Calculated properties

According to GFN1-xTB (tight binding), In2Ga2AlN5 (R3m, rhombohedral) has a volume of 14.4 Å³ per atom.
According to rSCAN, SrPtAl (P-62m) has a volume of 21.8 Å³ per atom.
At the PBEsol level, Pt2Cu3 (R-3m, rhombohedral) (biaxial ε∥ = +1.2%, (0001) plane) shows a volume of 13.2 Å³ per atom.
As measured, TaSe2 (P63/mmc) at ambient pressure has a volume of 21.58 Å³/atom (diffraction). At the r2SCAN+D3(BJ) level, 3R-TaSe2 (R3m) (at 6 GPa) shows a volume of 20.0 Å³ per atom.